{"compound": "osmium aluminum silicide Os2Al2Si", "space_group": "I4/mmm, #139", "method": "r2SCAN", "cell volume per atom [Å³ per atom]": 13.3}
{"compound": "ZnInAl4As5Te", "space_group": "Pc, #7", "method": "r2SCAN", "cell volume per atom [Å³ per atom]": 24.6}
{"compound": "Ga7Ti8IrO28", "space_group": "P1", "method": "HSE06", "cell volume per atom [Å³ per atom]": 12.5}
{"compound": "gallium sulfide Ga2S3", "space_group": "I-4, #82", "observed": "Ga2S3 (Cc): volume 21.34 Å³/atom (294 K, diffraction)", "method": "r2SCAN", "cell volume per atom [Å³ per atom]": 23.0}
{"compound": "barium holmium gallium selenide Ba2HoGaSe5", "space_group": "Pnma, #62", "method": "HSE06", "cell volume per atom [Å³ per atom]": 29.3}
{"compound": "ullmannite-type BiIrSe", "method": "r2SCAN+rVV10", "cell volume per atom [Å³ per atom]": 21.0}
{"compound": "magnesium nickel germanide Mg2Ni3Ge", "space_group": "R-3m, #166", "method": "r2SCAN", "cell volume per atom [Å³ per atom]": 13.4}
{"compound": "Zr2Al3C3Bi2", "space_group": "P63/mmc", "method": "r2SCAN+rVV10", "cell volume per atom [Å³ per atom]": 16.7}
{"compound": "barium iridium aluminum silicide BaIrAl4Si2", "space_group": "P4/mmm, #123", "method": "r2SCAN", "cell volume per atom [Å³ per atom]": 19.2}
{"compound": "Sc4Zr15N20", "space_group": "R-3m", "method": "r2SCAN", "cell volume per atom [Å³ per atom]": 12.0}
{"compound": "Ge20Sb3I4", "space_group": "Pm-3n, #223", "method": "r2SCAN+rVV10", "cell volume per atom [Å³ per atom]": 23.9}
{"compound": "CaY14HfON15", "space_group": "P4/mmm, #123", "method": "r2SCAN+D4", "cell volume per atom [Å³ per atom]": 14.3}